Formula & Symmetry & System & Functional & Remark & Result & experimental value \\
\hline
potassium hexafluorotantalate & R-3 & lattice fixed to that of TlTaF$_6$ & HSE06 & - & computed electronic band gap 8.66 eV & - \\
CaGeNi & P4/nmm & - & WC & without LO-TO splitting & highest Γ-point phonon frequency 245 cm⁻¹ & - \\
ordered CaS$_{0.5}$Se$_{0.5}$ & R-3m & uniaxial strain ε = +0.75% along [0001] & mBJ & - & computed minimum direct band gap 3.722 eV & - \\
ZnHfF6 & R-3 & - & TASK & - & m$_e$* 2.68 m0 & - \\
SrCaO2 & R-3m & -1.5% biaxial strain in the (11-20) plane & r2SCAN & - & lowest optical phonon frequency at Γ (imaginary shown as negative) 145.7 cm⁻¹; mean phonon thermal conductivity κ$_{ph}$ at a temperature of 300 K 10.59 W/(m·K); κ$_L$ (⊥ c, 300 K) 10.83 W/(m·K); lattice thermal conductivity in the c direction at 300 K 10.12 W/(m·K); Tr(κ$_L$)/3 at 300 K with zero isotopic mass variance 10.69 W/(m·K) & - \\
Mo$_2$Ru & I4/mmm & - & HSEsol & - & V/N 14.6 Å³/atom & - \\
ordered Hg$_{0.2}$Zn$_{0.8}$Te & R3m & uniaxial strain ε = +3% along [1-100] & r2SCAN & - & V/N 30.3 Å³/atom & - \\
ordered Cu$_2$HgSi$_{0.5}$Ge$_{0.5}$S$_4$ & Pm & - & r²SCAN+rVV10 & - & V/N 19.3 Å³/atom & - \\
Au$_2$Ga$_2$LaSc & C2/m & - & OFR2 & - & D(E) averaged from about 0.4 eV below to about 0.4 eV above E$_F$ 0.525 states/eV per atom & - \\
Li$_2$MgSnTe$_4$ & P2/m & - & r2SCAN & - & mass per unit volume 5.171 g/cm3; average nearest-neighbor distance ⟨d$_{NN}$⟩ 2.953 Å; a 7.294 Å; unit-cell edge length b 4.170 Å; c 7.447 Å; cell angle beta (conventional cell) 108.9 deg & - \\
Al$_3$Ga$_2$InS$_3$Se$_3$ & P31m & - & TASK & - & computed electronic band gap 2.42 eV & - \\
niobium dioxide & R3m & - & r²SCAN+D3(BJ) & - & V/N 12.3 Å³/atom & NbO2 (I41/a): volume 11.68 Å³/atom (diffraction) \\